First-principles data

PET-OMAD-S (machine-learned potential) predicts that Cd₂Si₂AsP₃ [C2, No. 5] has an atomic volume of 21.6 Å³ per atom.
GGA-PBEsol predicts that RuMgO₄ [P2/c, No. 13] has an atomic volume of 10.6 Å³ per atom.
MACE-MPA-0 (machine-learned potential) predicts that NiCo₃B₄ [Cm, No. 8] has an atomic volume of 7.9 Å³ per atom.
rev-vdW-DF2 gives SnTiHfSe₆ [Cm, No. 8] an atomic volume of 24.6 Å³ per atom.
SCAN+rVV10 gives rock-salt CdS [Fm3̄m, No. 225] an atomic volume of 20.0 Å³ per atom. Experimentally, CdS (F-43m) has a volume of 24.81 Å³/atom (diffraction).
HSE gives Y₃LaSi₄ [Cm, No. 8] an atomic volume of 22.6 Å³ per atom.
SevenNet-0 (machine-learned potential) gives Zn₄SSe₃ [Cm, No. 8] an atomic volume of 22.8 Å³ per atom.
r²SCAN gives CuV₉ [Cmmm, No. 65] an atomic volume of 13.1 Å³ per atom.